Calculated properties

With DFT-PBEsol, we obtain for monoclinic Cd2Si2P3Sb (space group C2) (on the lattice of Cd2Si2P3As) a computed band-gap energy of 0.62 eV.
With DFT-HSE06, we obtain for rhombohedral Ra2LaSbO6 (space group R-3) (+1.5% uniaxial strain along [11-20]) a computed minimum direct energy gap of 5.531 eV.
With DFT-r2SCAN, we obtain for RbKLi2Se2 (space group P4mm) (+1.5% biaxial strain in the (110) plane) a total (electronic + ionic) dielectric constant of 8.4.
With DFT-PBEsol, we obtain for titanite-type CaGe2O5 (space group C2/c) a computed minimum direct energy gap of 2.710 eV.
Calculations on orthorhombic TaNb2Cu6In3 (space group Cmmm) with DFT-PBEsol yield a θD from the mean sound velocity of 325.0 K.
Calculations on rhombohedral Eu2CuZn (space group R3m) with r²SCAN+D3(BJ) yield a bulk modulus K of 27 GPa.
With DFT (LDA), we obtain for trigonal TlInMo2O8 (space group P-3m1) a θD from the mean sound velocity of 196.3 K.
Calculations on TiCoGe (space group P-6m2) with DFT-r2SCAN yield an atomic volume of 13.6 Å^3/atom.
With DFT-PBEsol, we obtain for tetragonal MgCdSi2P4 (space group I-4) an atomic volume of 20.8 Å^3/atom.
Calculations on trigonal In4PSb3 (space group P3m1) (on the lattice of In4AsSb3) with SevenNet-0 (machine-learned potential) (remark: without LO-TO splitting) yield a highest phonon wavenumber at q = 0 (without LO–TO splitting) of 279 cm-1.
With DFT-HSE06, we obtain for perovskite GdScO3 (-3% uniaxial strain along [001], other dimensions held) a computed band-gap energy of 6.25 eV.
Calculations on ZnSe (space group Pmmn) with DFT-r2SCAN yield an atomic volume of 24.6 Å^3/atom. In the lab, ZnSe (F-43m) shows a volume of 22.55 Å³/atom (diffraction).
Calculations on Sc4Al3 (space group P6/mmm) with DFT-PBEsol yield an electronic DOS in a window of about ±0.2 eV centered on the Fermi energy of 1.226 states/eV per atom, a G_VRH of 44.53 GPa, a Young's modulus E in the Hill approximation of 111.9 GPa, an elastic tensor component C11 of 151.8 GPa, an elastic tensor component C12 of 46.44 GPa and an elastic tensor component C13 of 45.29 GPa.
Calculations on trigonal BaNiZnBr6 (space group P312) with RS-DDH yield a largest local magnetic moment (spin contribution) of 1.622 Bohr magnetons.
With revPBE0, we obtain for rhombohedral Cu3TaS3Se (space group R3m) a computed minimum direct energy gap of 4.087 eV.
With optB88-vdW, we obtain for MgTaGe (space group P4/nmm) (remark: doubtful: it includes the strain energy of another functional's geometry) a heat of formation of -0.26 eV atom⁻¹.
Calculations on orthorhombic Ta2TiW3 (space group Cmmm) with MACE-MPA-0 (machine-learned potential) yield a heat of formation of -0.05 eV atom⁻¹.
Calculations on LiCuGa2Se4 (space group I-4) with vdW-DF yield an elastic tensor component C13 of 30.58 GPa, an elastic tensor component C33 of 53.57 GPa, an elastic tensor component C44 of 25.19 GPa, a νH of 0.292, an isotropic aggregate VP of 3.772 km/s and a polycrystalline transverse sound velocity of 2.045 km/s.
With DFT-PBEsol, we obtain for cubic PdTl2F6 (space group Fm-3m) (-2.25% uniaxial strain along [110]) (remark: without LO-TO splitting) a highest phonon wavenumber at q = 0 (without LO–TO splitting) of 587 cm-1.
Calculations on trigonal In3NAs2 (space group P3m1) (+2% biaxial strain in the (10-10) plane) with DFT (LDA) yield an electronic DOS in a window of about ±0.2 eV centered on the Fermi energy of 0.141 states/eV per atom, an E_strain of 6.680 meV/atom and a mean in-plane stress σ∥ (positive = tensile) of 2.302 GPa.
Calculations on ZrNiCuZn (space group F-43m) (on the lattice of TiNiCuZn) with HISS yield a spin polarization ratio near the Fermi energy of -3.00 % and a largest local magnetic moment (spin contribution) of 0.157 Bohr magnetons.
With PBEsol+DMFT, we obtain for trigonal V2ZrS5Te (space group P3m1) (on the lattice of V2MoS5Te) a largest persistent d-electron local moment in the paramagnet of 0.643 Bohr magnetons, a highest instantaneous on-site magnetic moment of the d electrons of 1.910 Bohr magnetons and a QP mass enhancement of 1.538.
Calculations on orthorhombic PdNi3Si4 (space group Amm2) with SevenNet-0 (machine-learned potential) yield a G_VRH of 32.57 GPa, a Young's modulus E in the Hill approximation of 91.95 GPa, a νH of 0.412, an isotropic aggregate VP of 5.719 km/s, a polycrystalline transverse sound velocity of 2.216 km/s and a θD from the mean sound velocity of 323.6 K.
With MACE-MPA-0 (machine-learned potential), we obtain for orthorhombic MoCo2 (space group Cmcm) (at 15 GPa) an atomic volume of 11.4 Å^3/atom.